DFT (r2SCAN) predicts that HoTl2In5 [P4/mmm, No. 123] (remark: 4f moments left out) has a magnetization M of 0.0 μ_B/atom.

DFT (r2SCAN) predicts that Li2Si3B2O10 [Fdd2, No. 43] has a magnetization M of 0.0 μ_B/atom.

Experimentally, SrZnF4 (I41/a) has a volume of 14.42 Å³/atom (diffraction). hybrid DFT (HSE06) gives SrZnF4 [I41/a] a cell volume per atom of 15 Å^3/atom.

DFT (r2SCAN) predicts that LiAlSnSe4 [I-4] has a cell volume per atom of 27 Å^3/atom.

vdW-DF3-opt2 gives PbAsTe [P-3m1, No. 164] an E_form of -0.1 eV/atom.

DFT (r2SCAN) gives Rb3KPd2O4 [C2, No. 5] a magnetization M of 0.0 μ_B/atom.

DFT (r2SCAN) predicts that Li4(OH)3Cl [P21/m, No. 11] has a cell volume per atom of 11 Å^3/atom.

As measured, Na2UO4 (Pccn) has a volume of 14.49 Å³/atom (diffraction). DFT (r2SCAN) gives Na2UO4 [Cmmm, No. 65] a cell volume per atom of 16 Å^3/atom.

DFT-PBEsol gives ordered Ta0.5Nb0.5C [P63/mmc, No. 194] a ρ_ph(300 K) along the most conductive axis of 27.01 μΩ-cm, a maximum-to-minimum directional resistivity ratio of 1.28 and an electrical resistivity of a square nanowire 8 nm wide at room temperature of 49.9 μΩ-cm.

DFT (r2SCAN) predicts that CuZn4PS3 [P3m1] has a magnetization M of 0.0 μ_B/atom.

DFT (r2SCAN) predicts that Ba2Ca2TlAs [P4mm, No. 99] has a magnetization M of 0.0 μ_B/atom.

DFT (r2SCAN) gives BiPoI [P3m1] an electronic part of the relative permittivity (ε_el) of 12.60.